Calculated properties

With revPBE+D3, we obtain for zinc-blende AlSb a theoretical E_gap of 1.27 eV. In experiments on it, the band gap is 1.6 eV.
Calculations on a 2D sheet of MoSeTe (in-plane uniaxial ε = +1.5%, ⊥ shortest lattice translation) with HSE06@PBE yield a theoretical smallest direct gap of 1.659 eV.
Calculations on NbW6 (#69) (-3% axial strain along [100] at fixed cross-section) with GGA-PBEsol yield a theoretical E_gap of 0.00 eV.
Calculations on wurtzite CdO (+3% (11-20) biaxial strain, out-of-plane dimension fixed) with PET-OMat-S (machine-learned potential) yield an energy relative to the unstrained structure of 17.32 meV atom⁻¹ and a mean biaxial stress (tension positive) of 5.144 GPa.
With revPBE, we obtain for Hg3SSeTe (#44) a V/N of 24.7 A^3/atom.
Calculations on MgZnO2 (#160) (biaxially strained by -1% in the (10-10) plane) with PBE+D3 yield a theoretical E_gap of 1.69 eV. As measured, Mg0.5Zn0.5O (alloy) has a band gap of 4.5 eV (film).
With LDA, we obtain for Ta2VN3 (#174) a C44 of 187.2 GPa.
Calculations on La2ScYO6 (#123) with GGA-PBEsol yield a formation energy from the elements of -3.25 eV/atom.
With MACE-MPA-0 (machine-learned potential), we obtain for In2AlN3 (#15) a V/N of 11.6 A^3/atom.
With GGA-PBE, we obtain for a sheet of HfVS4 (+1.6% uniaxial strain in its plane, at right angles to a shortest lattice vector, other dimensions held) a mean nearest-neighbour distance of 2.435 angstrom, a height difference Δz between the highest and lowest atoms of 2.929 angstrom, a d_min(Hf–first shell) of 2.521 angstrom and a maximum distance from Hf to its first-shell neighbors of 2.545 angstrom.
With LDA, we obtain for In4AsN3 (#215) (uniaxial [111] strain of +2.25%) a wavenumber of the lowest-lying optical phonon at the Brillouin zone centre (negative if imaginary) of 82.71 cm^-1.
Calculations on Ba3Mo2O7 (#139) (biaxially strained by -1% in the (110) plane) with GGA-PBEsol yield an out-of-plane strain ε_⊥ for the (110) orientation of 0.776 %.